Crystal & Space group & System & Theory & Remark & Result & lab value \\
\hline
Fe2Co3Ga & C2/m & - & DFT (LDA) & - & D(E) averaged from about 0.2 eV below to about 0.2 eV above E_F 0.877 states/eV per atom; spin polarization near E_F -50.12 %; maximum spin magnetic moment on a single atom 2.444 μB & - \\
NaO2I & C2/c & - & DFT-PBEsol & - & volume per atom 16 Å^3/atom & - \\
Pd3Ni3Ag2AuSn6 & R3 & -2% biaxial strain in the (10-10) plane & DFT-HSE06 & - & volume per atom 18 Å^3/atom & - \\
C10H8ClNO2S & P-1 & - & rVV10 & - & VRH shear modulus G 4.17 GPa; Hill Young's modulus E_H 11.20 GPa; Poisson's ratio (Voigt–Reuss–Hill average) 0.344 & - \\
SnWS4 & R3m & - & rVV10 & - & ρ_calc 5.699 g/cm³; mean nearest-neighbor separation 2.523 Å; a-axis lattice constant 3.450 Å; c-axis lattice parameter 36.52 Å; average nearest-neighbor distance at the 6-coordinate W site 2.500 Å & - \\
ferroelectric lithium metatantalate & - & +1.12% shear, axes [0001] and [11-20] & PBEsol0 & - & calculated energy band gap 6.0 eV & unstrained LiTaO3 (R3c): band gap = 4.8 eV (powder, UV-vis diffuse reflectance) \\
Hf4Ti2SiGe3 & Amm2 & +1.2% uniaxial strain along [100] & MACE-MPA-0 (machine-learned potential) & - & strain energy 1.150 meV per atom; uniaxial stress (tension positive) 1.743 GPa & - \\
Cr3Sn & Pm-3n & - & BEEF-vdW & - & calculated energy band gap 0.0 eV & - \\
BaCu3O4 & Cmmm & -1.5% [100] uniaxial strain & DFT-r2SCAN & - & a-axis lattice constant 5.435 Å & BaCu3O4 (Cmmm): a = 5.5, b = 10.98, c = 3.92 Å (diffraction, on the paper's own axes) \\
NiAuCu3In & P-6m2 & - & DFT-r2SCAN & - & D(E) averaged from about 0.2 eV below to about 0.2 eV above E_F 0.372 states/eV per atom & - \\
La2Mo2C3 & C2/m & +1.5% (100) biaxial strain & DFT-PBEsol & doubtful: the average over energy may be far from the value at the Fermi level itself, and can even change the other way & D(E) averaged from about 0.2 eV below to about 0.2 eV above E_F 0.406 states/eV per atom & - \\
Mo2WPt6Cu3 & Cmmm & -2% (001) biaxial strain & HISS & - & calculated energy band gap 0.0 eV & - \\